DFT results

Task: estimate the r2SCAN result for CrPd5Te in P4/mmm (at 8 GPa).
Answer: volume per atom 16 Å³/atom

Task: estimate the rev-vdW-DF2 result for Pb5Se2I6 in #12.
Answer: volume per atom 37 Å³/atom

Q: What does PBEsol give for Au2CdGeS4 in #31?
A: The volume per atom is 22 Å³/atom.

Task: estimate the r2SCAN result for Fe5Hg in #65.
Answer: volume per atom 13 Å³/atom

Q: What does HSE06 give for Co2PdNi6 in #12 (remark: doubtful: the cell isn't fully relaxed)?
A: The volume per atom is 12 Å³/atom.

Task: estimate the r2SCAN result for Nb11Cr in #65.
Answer: volume per atom 17 Å³/atom

Task: estimate the r2SCAN result for SrCaIrPtSn4 in #38 (biaxial ε∥ = -1%, (001) plane).
Answer: volume per atom 23 Å³/atom

Task: estimate the EAM (force field) result for γ′-TiCo3.
Answer: volume per atom 13 Å³/atom
In the lab, it shows a volume of 11.80 Å³/atom (diffraction).

Q: What does HSE06 give for VGe2 in #139?
A: The volume per atom is 14 Å³/atom.

Q: What does PBEsol give for Li2BeSnSe4 in I-4 (at 1 GPa)?
A: The volume per atom is 22 Å³/atom.

Q: What does SevenNet-l3i5 (machine-learned potential) give for VNb2TaSi4 in #47 (at p = 12 GPa) (remark: doubtful: it relaxed to a cell whose proportions differ from the given one's by over 8%)?
A: The volume per atom is 14 Å³/atom.

Task: estimate the HSE06 result for sillenite-type Bi12TiO20.
Answer: volume per atom 16 Å³/atom
Measurements on Bi12TiO20 (I23) find a volume of 16.09 Å³/atom (293 K, diffraction).